Calculated properties

Q: What does optB88-vdW give for a nanosheet of Sn3S2Se4 (space group Cm) (number of layers: 1) (remark: doubtful)?
A: The ionization energy is 6.2 eV.

Q: What does r2SCAN give for rutile TiO2(110) surface (d_slab = 13.0 Å)?
A: The ionization energy is 7.7 eV.
As measured, it has an ionisation energy of 8 eV ((110) face).

Q: What does LDA give for a (110)-cut slab of BaTe (film thickness ~10 Å)?
A: The ionization energy is 4.2 eV.

Q: What does PBE give for a (11-20) film of CdHgTe2 (about 9 Å thick ({110} on the underlying cubic axes))?
A: The ionization energy is 5.0 eV.

Task: estimate the PBE result for a (10-10)-cut slab of AlN (film thickness ~8 Å).
Answer: ionization energy 5.6 eV

Q: What does PBEsol give for LaAgOS(100) surface (space group P4/nmm) (d_slab = 8.1 Å)?
A: The ionization energy is 4.0 eV.

Task: estimate the PBE result for CuGaSSe(11-20) surface (space group P3m1) (d_slab = 7.7 Å).
Answer: ionization energy 5.1 eV

Q: What does HSE06@PBE give for a nanosheet of orthorhombic GeSe (number of layers: 1)?
A: The ionization energy is 4.7 eV.
In experiments on GeSe (orthorhombic (GeS-type, Pnma)), the ionisation energy is 5.47 eV (photoemission).

Q: What does HSE06@PBE give for a nanosheet of γ-GaSe (thickness of 3 layers)?
A: The ionization energy is 5.6 eV.
As measured, GaSe (phase not stated) has an ionisation energy of 5.4 eV.

Q: What does r2SCAN give for a nanosheet of SbBr3 (space group C2/m) (thickness of 4 layers)?
A: The ionization energy is 6.7 eV.

Task: estimate the PBEsol result for Sc2SnO5(001) surface (space group Cmcm) (d_slab = 15.7 Å).
Answer: ionization energy 5.3 eV

Task: estimate the PBE+D3(BJ) result for ilmenite ZnSnO3(0001) surface (d_slab = 9.5 Å).
Answer: ionization energy 7.0 eV